r2SCAN+SOC predicts that Au3Ag2In (space group P-6m2) (+2.25% shear strain between [11-20] and [0001]) has an average DOS within approximately ±0.2 eV of the Fermi level of 0.272 states/eV per atom, a strain energy per atom of 1.079 meV per atom and a stress in shear of 0.722 GPa. hybrid DFT (HSE06) predicts that Sr2Pd3 (space group Immm) has an average DOS within approximately ±0.2 eV of the Fermi level of 0.281 states/eV per atom. DFT-PBEsol predicts that GaAlNAs (space group P-4m2) has an average DOS within approximately ±0.2 eV of the Fermi level of 0.161 states/eV per atom, a Voigt–Reuss–Hill shear modulus of 50.14 GPa, an E_VRH of 130.5 GPa, an elastic stiffness constant C11 of 165.6 GPa, an elastic stiffness constant C12 of 79.51 GPa and an elastic stiffness constant C13 of 86.57 GPa. SCAN+rVV10 predicts that TaCrSiC3 (space group P3m1) has an average DOS within approximately ±0.2 eV of the Fermi level of 0.324 states/eV per atom, a spin polarization around the Fermi energy of -43.12 % and a highest spin moment of any atom of 2.318 Bohr magnetons. r2SCAN+D3(BJ) predicts that Ta2CSe2 (space group R-3m) has an average DOS within approximately ±0.2 eV of the Fermi level of 0.181 states/eV per atom. rSCAN gives W2GaC (space group R3m) (biaxial ε∥ = -1.2%, (0001) plane) an average DOS within approximately ±0.2 eV of the Fermi level of 0.559 states/eV per atom and an average Fermi velocity of 4.085 10⁵ m/s. SOGGA gives Na2MoBr6 (space group R-3) an average DOS within approximately ±0.2 eV of the Fermi level of 0.614 states/eV per atom, a spin polarization around the Fermi energy of 100 % and a highest spin moment of any atom of 1.693 Bohr magnetons. hybrid DFT (HSE06) predicts that MgZnGe (space group F-43m) has an average DOS within approximately ±0.2 eV of the Fermi level of 0.147 states/eV per atom, a Voigt–Reuss–Hill shear modulus of 28.30 GPa, an E_VRH of 73.52 GPa, an elastic stiffness constant C11 of 85.74 GPa, an elastic stiffness constant C12 of 48.55 GPa and an elastic stiffness constant C44 of 37.51 GPa. SCAN+rVV10 gives Ag2Te2Se (space group C2/m) an average DOS within approximately ±0.2 eV of the Fermi level of 0.521 states/eV per atom. hybrid DFT (HSE06) gives Sr2Zn2In2Cd3Ga (space group C2) an average DOS within approximately ±0.2 eV of the Fermi level of 0.378 states/eV per atom. In experiments on In (I4/mmm), the plasma energy is 10.9 eV (unrestricted Drude plus two-Lorentz fit). vdW-DF-C09 predicts that In (space group R-3m) has an average DOS within approximately ±0.2 eV of the Fermi level of 0.523 states/eV per atom, a direction-averaged Drude plasma frequency of 9.462 eV, an intraband plasma energy for polarisation parallel to the basal plane of 9.196 eV, a Drude plasma energy ħω_p along the c axis of 9.972 eV, a ρ0λ averaged over transport directions of 7.924 10⁻¹⁶ Ω m² and a ρλ figure of merit for basal-plane transport of 8.284 10⁻¹⁶ Ω m². DFT-PBEsol gives YRuIrGa2 (space group I-4m2) an average DOS within approximately ±0.2 eV of the Fermi level of 0.480 states/eV per atom, a Voigt–Reuss–Hill shear modulus of 32.10 GPa, an E_VRH of 89.45 GPa, an elastic stiffness constant C11 of 182.0 GPa, an elastic stiffness constant C12 of 103.5 GPa and an elastic stiffness constant C13 of 126.6 GPa. hybrid DFT (HSE06) gives L12 ScIr3 (space group Pm-3m) an average DOS within approximately ±0.2 eV of the Fermi level of 0.683 states/eV per atom and an average Fermi velocity of 5.574 10⁵ m/s. HISS+SOC gives Li3Te (space group Pm-3m) (keeping the Ag3Te lattice) an average DOS within approximately ±0.2 eV of the Fermi level of 0.167 states/eV per atom. AM05+SOC gives B2 RhAl (space group Pm-3m) an average DOS within approximately ±0.2 eV of the Fermi level of 0.298 states/eV per atom and an average Fermi velocity of 5.369 10⁵ m/s. DFT-PBEsol predicts that HfTaTi2N4 (space group Pmm2) (keeping the HfZrTi2N4 lattice) has an average DOS within approximately ±0.2 eV of the Fermi level of 0.411 states/eV per atom. MS-PBEl predicts that CaTiCu2 (space group P4/mmm) has an average DOS within approximately ±0.2 eV of the Fermi level of 0.800 states/eV per atom, an average Fermi velocity of 2.863 10⁵ m/s, a spin polarization around the Fermi energy of 20.04 % and a highest spin moment of any atom of 0.367 Bohr magnetons. MS0 gives Sc3ZnO (space group Pm-3m) an average DOS within approximately ±0.2 eV of the Fermi level of 0.432 states/eV per atom. mBEEF predicts that Al2LaPtGa (space group I4mm) has an average DOS within approximately ±0.2 eV of the Fermi level of 0.474 states/eV per atom. SCAN predicts that NbTiWSi6 (space group P2) has an average DOS within approximately ±0.2 eV of the Fermi level of 0.328 states/eV per atom. hybrid DFT (HSE06) predicts that NbWAl (space group Fmm2) has an average DOS within approximately ±0.2 eV of the Fermi level of 0.272 states/eV per atom. vdW-DF3-opt1 gives L12 titanium trialuminide (space group Pm-3m) ([110] axis strained uniaxially by -0.5%) an average DOS within approximately ±0.2 eV of the Fermi level of 0.586 states/eV per atom, an average Fermi velocity of 5.192 10⁵ m/s, a strain energy per atom of 0.225 meV per atom and a stress along the uniaxial loading direction (positive for tension) of -0.961 GPa. DFT (LDA) gives AuCuCoSn (space group P3m1) (at 15 gigapascals) an average DOS within approximately ±0.2 eV of the Fermi level of 0.576 states/eV per atom and an average Fermi velocity of 3.846 10⁵ m/s. hybrid DFT (HSE06) predicts that Ti3Mo5 (space group P4mm) (remark: doubtful) has an average DOS within approximately ±0.2 eV of the Fermi level of 0.697 states/eV per atom. DFT (LDA) gives ZrSnS2Te2 (space group P3m1) (under uniaxial strain of +1.5% in the [11-20] direction, other dimensions fixed) an average DOS within approximately ±0.2 eV of the Fermi level of 0.229 states/eV per atom, a strain energy per atom of 1.693 meV per atom and a stress along the uniaxial loading direction (positive for tension) of 1.270 GPa. LDA (VWN) gives Ti2V2Ru (space group R-3m) an average DOS within approximately ±0.2 eV of the Fermi level of 1.226 states/eV per atom. DFT (r2SCAN) predicts that VAu7 (space group Fm-3m) has an average DOS within approximately ±0.2 eV of the Fermi level of 0.494 states/eV per atom, a spin polarization around the Fermi energy of 26.88 % and a highest spin moment of any atom of 2.837 Bohr magnetons. HSEsol gives Ti2MoSi2 (space group C2/m) (keeping the Ti2MoAl2 lattice) an average DOS within approximately ±0.2 eV of the Fermi level of 0.738 states/eV per atom. AM05 gives NbPd4 (space group I4/m) ((001)-plane biaxial strain: -1.5%, cell clamped out of plane) an average DOS within approximately ±0.2 eV of the Fermi level of 0.756 states/eV per atom, a strain energy per atom of 10.30 meV per atom and an avg. in-plane stress (+ = tension) of -7.834 GPa. DFT (LDA) predicts that Y2CdCu3 (space group P4mm) has an average DOS within approximately ±0.2 eV of the Fermi level of 0.350 states/eV per atom. r2SCAN+rVV10 predicts that Sr2Fe2OS2H2 (space group I4/mmm) (on the lattice of Sr2Fe2OS2F2) has an average DOS within approximately ±0.2 eV of the Fermi level of 0.250 states/eV per atom, a spin polarization around the Fermi energy of -99.61 % and a highest spin moment of any atom of 3.426 Bohr magnetons. optPBE-vdW gives BaMnPF (space group P4/nmm) an average DOS within approximately ±0.2 eV of the Fermi level of 0.672 states/eV per atom, a spin polarization around the Fermi energy of -72.82 % and a highest spin moment of any atom of 1.446 Bohr magnetons.